| formula | space group | case | functional | remark | result | experiment |
|---|---|---|---|---|---|---|
| AgCNS | No. 58 | (001) plane strained biaxially by +1.5%, remaining dimensions unchanged | r2SCAN | - | strain energy 1.342 meV/atom; mean in-plane stress σ$_{∥}$ (positive = tensile) 0.674 GPa | - |
| Be$_{4}$CdTe$_{5}$ | No. 119 | - | PBEsol | - | ΔE$_{f}$ -0.32 eV atom⁻¹ | - |
| Ba$_{3}$InO$_{4}$F | No. 140 | - | SevenNet-l3i5 (machine-learned potential) | without LO-TO splitting | highest optical phonon frequency at Γ 577 cm-1 | - |
| In$_{4}$BSb$_{5}$ | No. 44 | biaxial ε$_{∥}$ = +0.5%, (001) plane | r2SCAN | - | distance from In to its farthest first-shell neighbor 2.850 Å; lattice strain perpendicular to the (001) planes -0.490 % | - |
| Al$_{2}$SnTe | No. 122 | - | GAM | - | lowest optical phonon frequency at Γ (imaginary shown as negative) 64.93 cm-1 | - |
| Na$_{2}$MoO$_{2}$Te$_{2}$ | No. 15 | - | PBEsol | - | mass density 3.809 g/cm³; average distance from each atom to its closest neighbor 2.134 Å; unit-cell parameter a 12.19 Å; unit-cell parameter b 6.103 Å; lattice parameter c 10.53 Å; cell angle beta (conventional cell) 107.2 deg | - |
| LaRhAs | No. 109 | - | SevenNet-l3i5 (machine-learned potential) | - | lowest optical phonon frequency at Γ (imaginary shown as negative) 31.34 cm-1 | - |
| Sr$_{2}$F$_{2}$ClBr | No. 99 | - | PET-MAD-S 1.6 (machine-learned potential) | without LO-TO splitting | highest optical phonon frequency at Γ 306 cm-1 | - |
| Zr2MoAu | P4/mmm | +2.25% shear strain between [100] and [001] | PBEsol | doubtful: differences from other cells or methods may come from unequal k-meshes, smearings or other settings; without LO-TO splitting | highest optical phonon frequency at Γ 230 cm-1 | - |
| TaVIr$_{2}$O$_{8}$ | No. 71 | - | TM | doubtful: it includes the strain energy of another functional's geometry | ΔE$_{f}$ -1.73 eV atom⁻¹ | - |
| Ga$_{2}$AlPAs$_{2}$ | No. 119 | - | GFN1-xTB (tight binding) | - | second-order elastic constant C$_{44}$ 39.13 GPa; Poisson's ratio (Hill) 0.283; empirically estimated Vickers hardness 4.734 GPa; aggregate compressional wave velocity V$_{P}$ 4.946 km s⁻¹; transverse acoustic velocity v$_{T}$ in polycrystalline form 2.719 km s⁻¹; θ$_{D}$ from elastic constants 318.9 K | - |
| α-yttrium dicarbide | - | -2% [110] uniaxial strain | N12 | - | lowest optical phonon frequency at Γ (imaginary shown as negative) 323.9 cm-1 | - |
| LaZnAsN | No. 160 | - | MACE-MPA-0 (machine-learned potential) | doubtful: it relaxed to a cell whose proportions differ from the given one's by over 8% | lowest optical phonon frequency at Γ (imaginary shown as negative) 59.37 cm-1 | - |
| LiCuGa$_{2}$Se$_{4}$ | No. 82 | uniaxial [110] strain of +1.5%, laterally clamped | vdW-DF | - | computed VBM–CBM gap 0.56 eV | - |
| ordered CdGeAs$_{0.5}$P$_{1.5}$ | No. 5 | -2% [100] uniaxial strain | PET-OMat-S (machine-learned potential) | - | mean atomic volume 23.7 Å^3/atom | - |
| D022 VPt$_{3}$ | No. 139 | +1.5% [110] uniaxial strain | optB88-vdW | - | magnetization M 0.15 μB/atom | unstrained VPt3 (I4/mmm): saturation moment per atom = 0.025 μB (4.2 K, high-field magnetization to 150 kOe) |
| InGaSSe | P63mc | +1.5% shear strain between [1-100] and [0001] | r2SCAN+D3(BJ) | without LO-TO splitting | highest optical phonon frequency at Γ 312 cm-1 | - |
| AuPt | No. 187 | - | r2SCAN | without LO-TO splitting | highest optical phonon frequency at Γ 124 cm-1 | - |
| AlB2-type scandium diboride | - | biaxial ε$_{∥}$ = -1.6%, (0001) plane | HSE12s | without LO-TO splitting | highest optical phonon frequency at Γ 882 cm-1 | - |
| ordered ZnS$_{0.25}$Se$_{0.5}$Te$_{0.25}$ | No. 12 | - | r2SCAN | without LO-TO splitting | highest optical phonon frequency at Γ 223 cm-1 | - |
| Pt$_{2}$Au | No. 71 | - | PBEsol | - | dimensionless electron–phonon coupling λ$_{el}$-ph 0.363; conduction-electron mean free path at 300 K 9.093 nm | - |
| Fr$_{4}$AuBr$_{3}$ | No. 65 | - | PBEsol | - | ΔE$_{f}$ -1.37 eV atom⁻¹ | - |
| NaH2N | P-421m | -1% biaxial strain in the (001) plane | HSE06+D3 | - | lowest optical phonon frequency at Γ (imaginary shown as negative) 140.1 cm-1 | - |
| Cu3AgBr4 | P-43m | - | r2SCAN | - | computed VBM–CBM gap 0.81 eV | - |
| LaPtIn$_{3}$ | No. 107 | (001) plane strained biaxially by +2%, remaining dimensions unchanged | r2SCAN | - | average distance from each atom to its closest neighbor 2.847 Å; minimum distance from In to its nearest neighbors 2.634 Å; distance from In to its farthest first-shell neighbor 3.264 Å | - |
| Ag$_{3}$AuAl$_{4}$ | No. 107 | - | r2SCAN | - | mass density 7.915 g/cm³; average distance from each atom to its closest neighbor 2.686 Å; unit-cell parameter a 4.909 Å; lattice parameter c 10.94 Å; mean interatomic distance between gold and its 6 nearest neighbouring atoms 2.707 Å; mean interatomic distance between silver and its 6 nearest neighbouring atoms 2.733 Å | - |
| RbK2LaCl6 | R3, rhombohedral | +4.5% [0001] uniaxial strain | r2SCAN | - | unit-cell parameter a 7.730 Å; mass density 2.332 g/cm³; average distance from each atom to its closest neighbor 2.915 Å; minimum distance from Cl to its nearest neighbors 2.808 Å; distance from Cl to its farthest first-shell neighbor 3.244 Å; average transverse strain -1.337 % | - |
| Cs2Li2Cd2Se3S | C2 | - | PBEsol | - | incompressibility 25 GPa | - |
| Al2Nb4MoW5 | Cm | - | PBEsol | - | incompressibility 228 GPa | - |
| Ti3Mn2Fe | P4/mmm | +3% biaxial strain in the (001) plane | r2SCAN | doubtful | lowest optical phonon frequency at Γ (imaginary shown as negative) 97.67 cm-1 | - |
| Ti$_{4}$InC$_{2}$S | No. 187 | - | r2SCAN | - | density of states N(E) averaged over approximately E$_{F}$ ± 0.2 eV 0.264 states/eV per atom | - |
| LiMg$_{2}$AlO$_{4}$ | No. 121 | - | PBEsol | - | mean atomic volume 11.1 Å^3/atom | - |